DFT results

## Hf3TiIn (Cmcm, #63), (001) surface plane, 8.7 Å thick film
HISS results
remark: doubtful: it includes the strain energy of another functional's geometry
surface energy: 1.81 J m-2

## PdAgTl2Cl6 (Fm-3m, #225), Tl_Ag[0], 40 atoms/cell
GGA-PBEsol results
electronic density of states near the Fermi level (within about 0.4 eV): 0.212 states/eV per atom

## B7P4AsSb2 (Cm)
r²SCAN results
calculated maximum bandgap in the neighbourhood of the Fermi energy: 0.862 eV
calculated energy of the lowest unoccupied state relative to the highest occupied state: 0.862 eV

## Cs4Mg2Pb2As3P (Fmm2)
HSE results
electronic density of states near the Fermi level (within about 0.4 eV): 0.166 states/eV per atom

## RbTl2TaSe4 (I-42m)
RS-DDH results
median of the energy distribution of optical transitions: 5.494 eV

## HfTiAuCu (P4mm, #99)
r²SCAN results
a-axis length: 3.302 Å
cell length c: 6.135 Å

## AuAl8 (I4/mmm, #139), (001) surface plane, 4.0 Å thick film
HSE03 results
calculated band gap: 0.00 eV

## Zr3W3N4 (C2, #5), (100) surface plane, 3.9 Å thick film
r2SCAN+SOC results
E_vac − E_F: 3.23 eV

## MgCu2SiSe4 (Pmn21, #31)
r²SCAN results
a-axis length: 7.956 Å
length of lattice vector b: 6.782 Å
cell length c: 6.514 Å
measured: a = 7.953, b = 6.797, c = 6.507 Å (single crystal, 293 K, single-crystal X-ray diffraction, on the paper's own axes)

## 21R-SiC (R3m), Na substituting for Si (site 6 of 7), 14.3% Na
mTASK results
remark: doubtful: the cells may differ in a second way, such as a distortion that only some of them made, so their differences needn't come from the stated change
total magnetic moment per cell: 0.991 μ_B
largest local spin magnetic moment μ_spin: 0.281 μ_B

## Sn4S5SeTe2 (Pm)
rev-vdW-DF2 results
electronic density of states near the Fermi level (within about 0.4 eV): 0.230 states/eV per atom

## Zr2PS2 (R-3m), Se substituting for S, 1 in 14
HSE06+D3(BJ) results
ΔE_sub: 0.41 eV

## CsKPdH2 (I4mm), (110) surface, 6.0 Å film
r²SCAN results
E_vac − E_CBM: 1.14 eV

## Pb2CdTe3 (P-3m1, #164)
PET-OMat-S (machine-learned potential) results
average volume per atom: 33.2 Å³/atom

## La2FeCoO6 (R-3, #148)
r²SCAN results
largest local spin magnetic moment μ_spin: 3.880 μ_B

## ordered KTe0.5Se1.5 (P21/c, #14)
r²SCAN results
average volume per atom: 36.3 Å³/atom

## AuAg2Sn (I-4m2), Cu substituting for Au, 1 in 8
r²SCAN results
ΔE_sub: 0.57 eV

## Mn12W2CrFe (Imm2, #44)
r²SCAN results
remark: doubtful
average volume per atom: 13.1 Å³/atom

## Ca5MnP4 (Cm, #8), (010) surface plane, 4.0 Å thick film
HSE results
remark: not the ground state
magnetization M: 0.50 μB per atom

## Ta4SnC2P (P-6m2)
HSE results
remark: doubtful: it includes the strain energy of another functional's geometry
formation enthalpy: -0.68 eV atom⁻¹

## geikielite (MgTiO3) (R-3, #148), Br_O, 1 out of 24
HSE results
calculated maximum bandgap in the neighbourhood of the Fermi energy: 2.864 eV
calculated energy of the lowest unoccupied state relative to the highest occupied state: 1.999 eV
total magnetic moment per cell: 1 μ_B
largest local spin magnetic moment μ_spin: 0.406 μ_B
measured: undoped MgTiO3 (geikielite, R-3): band gap = 3.7 eV

## Ba2Pt2In (C2/c), (010) surface, 12.4 Å film
r²SCAN results
electronic density of states near the Fermi level (within about 0.2 eV): 0.506 states/eV per atom

## ordered SnS0.2Se0.8 (I4/mmm, #139), (100) surface plane, 4.2 Å thick film
LDA results
E_vac − E_CBM: 3.99 eV

## V3C (Pmmn, #59)
LDA results
remark: doubtful: it includes the strain energy of another functional's geometry
formation enthalpy: -0.31 eV atom⁻¹